Calculated properties

According to DFT (PBEsol), an ultrathin sheet of PtTe2 (+1% biaxial strain in its plane) has an electron affinity of 4.08 eV.
At the DFT (PBEsol) level, Ge3C (P3m1) (+1.2% biaxial strain in the (10-10) plane) shows a volume of 17.2 Å³ per atom.
According to MACE-MPA-0 (machine-learned potential), MgZnTe2 (R3m) has a shear modulus (Hill average) of 15.92 GPa, a Young's modulus (Hill average) of 42.20 GPa, an elastic constant C11 of 65.31 GPa, an elastic constant C12 of 29.19 GPa, an elastic constant C13 of 24.92 GPa and an elastic constant C33 of 74.51 GPa.
According to GW (G0W0 from PBE), GeSi11 (No. 25) (+2% uniaxial strain along [010]) has a calculated band gap of 0.82 eV.
According to WC, Cu2AuAl (F-43m) has a calculated band gap of 0.00 eV.
According to r2SCAN meta-GGA, Ca2NiB6O12 (No. 148) has a largest spin moment on one atom of 1.710 μB.
At the PET-OMat-S (machine-learned potential) level, RuNiGe2 (No. 26) (remark: without LO-TO splitting) shows a top optical phonon of 273 cm⁻¹.
At the vdW-DF-cx level, MgZnO2 (P4/mmm) shows an energy of formation of -2.25 eV per atom.
Measurements on ZnSO4 (zinkosite, Pnma) find a density of 3.883 g/cm³ (298 K). At the DFT (PBE) level, ZnSO4 (No. 82) shows a density of 2.805 g/cm³, a mean distance to the nearest neighbour of 1.569 Å, a lattice constant a of 5.021 Å, a lattice constant c of 7.583 Å and a mean distance from the Zn site to its 4 nearest neighbours of 1.967 Å.
At the MACE-MPA-0 (machine-learned potential) level, ordered Si0.5Ge0.5 (No. 53) shows a volume of 21.7 Å³ per atom.
At the DFT (PBE) level, Cd2Zn6SeS5Te2 (No. 35) (+1% biaxial strain in the (001) plane) shows a hole mass (harmonic mean over directions) of 0.264 m_e, an energy relative to the unstrained cell of 0.824 meV/atom and a mean in-plane stress, positive in tension of 0.645 GPa.
In the lab, Ag2O (Pn-3m) shows an optical gap of 1.34 eV (roughly, from a Tauc plot that assumes an indirect gap, at an unstated temperature, by diffuse reflectance, on a powder). At the r2SCAN meta-GGA level, cubic Ag2O (Pn-3m) (+1.2% shear strain between [001] and [110]) shows a calculated band gap of 0.23 eV.
At the r2SCAN+D3(BJ)-ATM+SOC level, ReSTe (No. 186) shows an elastic constant C33 of 48.92 GPa, an elastic constant C44 of 14.84 GPa and a Poisson's ratio (Hill average) of 0.270.
As measured, RbNiF3 (P63/mmc) has a volume of 14.10 Å³/atom (diffraction). At the CHGNet 0.3.0 (machine-learned potential) level, RbNiF3 (No. 221) shows a volume of 14.2 Å³ per atom.
According to DFT-LDA, LaOBiSe2 (No. 129) has a calculated band gap of 0.69 eV.
According to PET-MAD-S 1.6 (machine-learned potential), Hf2NbC2N (No. 107) (remark: without LO-TO splitting) has a top optical phonon of 635 cm⁻¹.
At the DFT-LDA level, AuInSn (No. 8) shows a density of states within about 0.2 eV of the Fermi level of 0.391 states/eV per atom.
At the AM05 level, TiNbN2 (No. 123) (+1.6% uniaxial strain along [001]) (remark: doubtful: the k-mesh, or the interpolation on it, may be too coarse) shows a density of states within about 0.2 eV of the Fermi level of 0.469 states/eV per atom and a mean Fermi velocity of 7.552 10⁵ m/s.
At the PBE+U level, Na2TlFeF6 (No. 14) shows a volume of 15.7 Å³ per atom.
At the DFT (PBEsol) level, B2 ZrRu shows a density of states within about 0.2 eV of the Fermi level of 0.298 states/eV per atom, a mean Fermi velocity of 6.329 10⁵ m/s, a Drude plasma energy (mean over directions) of 4.952 eV and a resistivity times mean free path, ρλ (mean over directions) of 15.77 10⁻¹⁶ Ω m².
As measured, Co2FeSi (Fm-3m) has a saturation moment per atom of 1.45 μB (polycrystal, 4.2 K, SQUID magnetometry). At the r2SCAN meta-GGA level, full-Heusler Co2FeSi shows a net moment of 1.50 μB per atom.
According to MACE-MPA-0 (machine-learned potential), BaSrTi2O6 (No. 25) has a volume of 12.9 Å³ per atom.
According to r2SCAN meta-GGA, TiCoCu2 (No. 99) (+1.5% biaxial strain in the (001) plane, other dimensions held) has a calculated band gap of 0.00 eV.
According to DFT (PBEsol), SnCdTe2 (R-3m) (at 3 GPa) has a volume of 27.5 Å³ per atom.